Computed values

| formula | space group | case | theory | remark | highest zone-center phonon frequency [cm-1] | expt. |
|---|---|---|---|---|---|---|
| trigonal Ga2InLuO6 | P-3m1 | - | PBEsol | without LO-TO splitting | 681 | - |
| cubic aluminum monophosphide | F-43m | on the lattice of AlAs | PBEsol | without LO-TO splitting | 377 | unstrained AlP (zincblende, F-43m): zone-centre TO phonon 54.5 meV |
| NiCr2O4 | Imma | - | PET-OMat-S (machine-learned potential) | doubtful; without LO-TO splitting | 640 | - |
| Sb2Se2Te | - | 2D slab | PBE | without LO-TO splitting | 190 | - |
| tetragonal B2NP | P-4m2 | on the lattice of B2AsN | PET-OMAD-S (machine-learned potential) | without LO-TO splitting | 856 | - |
| monoclinic ordered Mg0.5Cd0.5WO4 | P2 | - | PET-OMat-S (machine-learned potential) | without LO-TO splitting | 846 | - |
| hexagonal CuIr | P-6m2 | +1.5% biaxial strain in the (0001) plane | PBEsol | without LO-TO splitting | 250 | - |
| rhombohedral ordered Sn0.375Si0.625 | R3m | - | PET-MAD-S 1.6 (machine-learned potential) | without LO-TO splitting | 459 | - |
| orthorhombic ordered Mg0.5Zn0.5O | Cmmm | +1.6% biaxial strain in the (001) plane, other dimensions held | PBE | without LO-TO splitting | 555 | - |
| hexagonal gallium monophosphide | P63mc | at 10 GPa | r²SCAN+D4 | without LO-TO splitting | 427 | GaP (zincblende, F-43m) at ambient pressure: highest zone-centre phonon 365 cm⁻¹ (quoted experimental phonon frequency) |
| trigonal ordered Cd0.75Zn0.25Te | P3m1 | - | PET-OMat-S (machine-learned potential) | without LO-TO splitting | 169 | - |
| HfO2 | P42/nmc | +1.5% biaxial strain in the (001) plane, other dimensions held | PBEsol | without LO-TO splitting | 646 | unstrained HfO2 (P21/c): highest zone-centre phonon 773 cm⁻¹ (Raman scattering) |
| ordered W0.5Mo0.5S2 | - | 2D slab, +0.75% biaxial strain in its plane | PBEsol | without LO-TO splitting | 456 | - |
| monoclinic HfNiPZr | Pm | - | MACE-MPA-0 (machine-learned potential) | without LO-TO splitting | 321 | - |
| CsCu2Br3 | Cmcm | - | PBE | without LO-TO splitting | 172 | - |
| titanium(IV) oxide-II | - | +0.8% uniaxial strain along [001] | PBEsol | without LO-TO splitting | 802 | unstrained TiO2 (rutile, P42/mnm): highest zone-centre phonon 826 cm⁻¹ (Raman-active B2g mode) |